DFT results

L10 iron platinum (P4/mmm) was studied in optB88-vdW, where its magnetization M equals 1.6 μB per atom. In experiments on it, the net moment is 1.7 μB/atom. inverse Heusler Fe2CoSi (F-43m) (+1.5% biaxial strain in the (001) plane) was studied in r2SCAN, where its magnetization M equals 1.4 μB per atom. Experiment gives unstrained Fe2CoSi (inverse Heusler Xa (Hg2CuTi type), F-43m) a saturation moment per atom of 1.248 μB. Within PBEsol+SOC, cubic LiNi7 (Fm-3m) is found to have a magnetization M of 0.5 μB per atom. L12 MnPd3 was studied in r2SCAN, where its magnetization M equals 1.2 μB per atom. Within AM05+U, tetragonal La2EuCaMg2 (I4/mmm) is found to have a magnetization M of 1.2 μB per atom. Within PBEsol, hexagonal titanium nitride (P-6m2) is found to have a magnetization M of 0.2 μB per atom. Within HSE06, Cu2MnZrO4 (Amm2) is found to have a magnetization M of 0.0 μB per atom. Within r2SCAN, monoclinic CoAgInSe3 (Cm) (remark: not the ground state) is found to have a magnetization M of 0.5 μB per atom. CdNiC2O6 (R-3) (+2% biaxial strain in the (0001) plane, other dimensions held) was studied in LDA, where its magnetization M equals 0.2 μB per atom. rhombohedral CsAg2CeCl6 (R3) was studied in PBE0, where its magnetization M equals 0.1 μB per atom. tetragonal TiTaCoAl5 (P4/mmm) was studied in WC (remark: not the ground state), where its magnetization M equals 0.3 μB per atom. Within PBEsol, cubic TaVMoCu (F-43m) is found to have a magnetization M of 0.1 μB per atom.